{"formula": "K2BiSbO6", "sg": "R3", "case": "-4.5% biaxial strain in the (10-10) plane, other dimensions held", "xc": "DFT-PBEsol", "calculated smallest valence-to-conduction band gap at the same k-point [eV]": 1.856}
{"formula": "LiSbS₂", "sg": "R3̄m", "case": "uniaxial strain ∥ [112̄0]: +2%, transverse dimensions constant", "xc": "PBE0@PBE", "calculated smallest valence-to-conduction band gap at the same k-point [eV]": 2.017}
{"formula": "AlIn5N6", "sg": "Cm", "xc": "r2SCAN+D3(BJ)", "calculated smallest valence-to-conduction band gap at the same k-point [eV]": 0.333}
{"formula": "lanthanum lead hafnium oxide La₂PbHfO₆", "sg": "R3̄", "case": "(0001)-plane biaxial strain: -1.5%", "xc": "DFT-PBE", "calculated smallest valence-to-conduction band gap at the same k-point [eV]": 2.877}
{"formula": "Ga2TeSe", "sg": "R3m", "xc": "HSEsol", "calculated smallest valence-to-conduction band gap at the same k-point [eV]": 0.860, "measured": "GaTe0.5Se0.5 (alloy, monoclinic, C2/m): band gap 1.8 eV (nanostructure, photoluminescence)"}
{"formula": "Ca2NH", "sg": "P-3m1", "xc": "PBE+D3(BJ)", "calculated smallest valence-to-conduction band gap at the same k-point [eV]": 1.816}
{"formula": "gallium aluminum nitride Ga₂AlN₃", "sg": "P3m1", "case": "shear strain of +2.25% between the [11̄00] and [0001] directions", "xc": "WC", "calculated smallest valence-to-conduction band gap at the same k-point [eV]": 2.159, "measured": "Ga2AlN3 (alloy, P63mc): band gap 4.09 eV (film, photoluminescence peak)"}
{"formula": "MoW₃Se₆Te₂", "sg": "Pm", "xc": "HSEsol", "calculated smallest valence-to-conduction band gap at the same k-point [eV]": 1.448}
{"formula": "GeSb₂S₄", "case": "two-dimensional (2D) nanosheet", "xc": "HSE06@PBE", "calculated smallest valence-to-conduction band gap at the same k-point [eV]": 0.870}
{"formula": "SnGeTi₂O₈", "sg": "Pmmm", "xc": "DFT-PBEsol", "calculated smallest valence-to-conduction band gap at the same k-point [eV]": 1.372}
{"formula": "Zn₂SSe", "sg": "P4̄m2", "case": "(001)-plane biaxial strain: +1%", "xc": "revPBE", "calculated smallest valence-to-conduction band gap at the same k-point [eV]": 1.582}
{"formula": "zinc selenide ZnSe", "xc": "GW (G₀W₀@PBE)", "calculated smallest valence-to-conduction band gap at the same k-point [eV]": 2.388, "measured": "band gap 2.8 eV (bulk)"}
{"formula": "In₄Se₃S", "sg": "Cm", "xc": "rev-vdW-DF2", "calculated smallest valence-to-conduction band gap at the same k-point [eV]": 0.300}
{"formula": "InGa2AlO6", "sg": "Cm", "case": "+1.5% biaxial strain in the (010) plane, other dimensions held", "xc": "HSE06@PBE", "calculated smallest valence-to-conduction band gap at the same k-point [eV]": 3.438}
{"formula": "sodium niobium nitride NaNbN₂", "sg": "R3̄m", "case": "ε_biax = +3% in the (0001) plane, all other strains zero", "xc": "WC", "calculated smallest valence-to-conduction band gap at the same k-point [eV]": 1.127}
{"formula": "B₂NP", "sg": "Pmm2", "case": "under an applied pressure of 1.5 GPa", "xc": "mBJ", "calculated smallest valence-to-conduction band gap at the same k-point [eV]": 2.184}
{"formula": "HInO2", "sg": "Pmn21", "case": "-1.2% biaxial strain in the (001) plane", "xc": "PBE0@PBE", "calculated smallest valence-to-conduction band gap at the same k-point [eV]": 4.096, "measured": "HInO2 (Pmn21): optical gap 3.7 eV (at an unstated temperature, by diffuse reflectance, on a powder)"}
{"formula": "GaIn₃Se₃S", "sg": "P3m1", "case": "(0001)-plane biaxial strain: +3%", "xc": "HSEsol", "remark": "doubtful: the step to a band edge, which was taken from another method's bands, may not hold here", "calculated smallest valence-to-conduction band gap at the same k-point [eV]": 0.309}
{"formula": "MgZnSSe", "sg": "P3m1", "case": "-1.2% biaxial strain in the (0001) plane", "xc": "DFT-PBEsol", "calculated smallest valence-to-conduction band gap at the same k-point [eV]": 1.930}
{"formula": "hafnium zirconium oxide HfZrO₄", "sg": "P4̄m2", "xc": "PBE0", "calculated smallest valence-to-conduction band gap at the same k-point [eV]": 6.819}
{"formula": "Ge3Si7", "sg": "Imm2", "xc": "DFT-r2SCAN", "calculated smallest valence-to-conduction band gap at the same k-point [eV]": 1.045}
{"formula": "indium arsenide InAs", "xc": "DFT-r2SCAN", "remark": "doubtful: the gap is so narrow that the bands may be crossed or inverted", "calculated smallest valence-to-conduction band gap at the same k-point [eV]": 0.092, "measured": "band gap 0.36 eV (300 K)"}
{"formula": "cadmium zinc sulfide CdZn₃S₄", "sg": "Amm2", "xc": "HSE06@PBE", "calculated smallest valence-to-conduction band gap at the same k-point [eV]": 2.638, "measured": "Cd0.25Zn0.75S (alloy, P63mc): band gap 3.2 eV (film, optical absorption)"}
{"formula": "Na₃SbSeS₃", "sg": "R3m", "case": "ε_biax = -2.25% in the (0001) plane, all other strains zero", "xc": "mBJ", "calculated smallest valence-to-conduction band gap at the same k-point [eV]": 2.590}
{"formula": "Ba2SnTiO6", "sg": "P4/mmm", "case": "+4.5% shear strain between [100] and [001]", "xc": "PBEsol0", "calculated smallest valence-to-conduction band gap at the same k-point [eV]": 4.763}
{"formula": "magnesium zinc oxide Mg₂ZnO₃", "sg": "P3̄m1", "case": "uniaxial strain ∥ [0001]: -3.6%", "xc": "GW (G₀W₀@PBE)", "calculated smallest valence-to-conduction band gap at the same k-point [eV]": 5.073}
{"formula": "Cd₄SSeTe₂", "sg": "Pm", "case": "uniaxial strain ∥ [010]: +1%", "xc": "PBE+D3(BJ)", "remark": "doubtful: the gap is so narrow that the bands may be crossed or inverted", "calculated smallest valence-to-conduction band gap at the same k-point [eV]": 0.101}
{"formula": "wurtzite CdSe", "sg": "P6₃mc", "xc": "DFT-HSE06", "calculated smallest valence-to-conduction band gap at the same k-point [eV]": 1.242, "measured": "band gap 1.75 eV (wurtzite, 300 K)"}
{"formula": "cubic TiBaO₃", "xc": "DFT-HSE06", "calculated smallest valence-to-conduction band gap at the same k-point [eV]": 3.287, "measured": "band gap 3.41 eV (thermal gap from high-temperature equilibrium conductivity (above 600 C), conductivity minimum vs PO2)"}
{"formula": "Zn₃MgS₂Se₂", "sg": "Cm", "xc": "DFT (LDA)", "calculated smallest valence-to-conduction band gap at the same k-point [eV]": 1.642}
{"formula": "GeSiO₄", "sg": "Cmmm", "case": "(001)-plane biaxial strain: -1%", "xc": "HSE06@PBE", "calculated smallest valence-to-conduction band gap at the same k-point [eV]": 5.202}
{"formula": "GeSi3O8", "sg": "Cmmm", "xc": "GW (G₀W₀@PBEsol)", "calculated smallest valence-to-conduction band gap at the same k-point [eV]": 6.224}